Computed values

PBE+D3(BJ) gives Ti2NbMoS8 (P3m1) a density ρ of 4.137 g cm⁻³, a mean NN distance of 2.427 angstrom, a cell parameter a of 3.261 angstrom, a cell parameter along the c axis of 23.58 angstrom and an average nearest-neighbor distance at the 6-coordinate Nb site of 2.456 angstrom.

Experiment gives KH2PO3S (Cm) a volume of 14.40 Å³/atom (293 K, diffraction). DFT-PBEsol predicts that KH2PO3S (Cm) has a mean atomic volume of 14 Å^3/atom.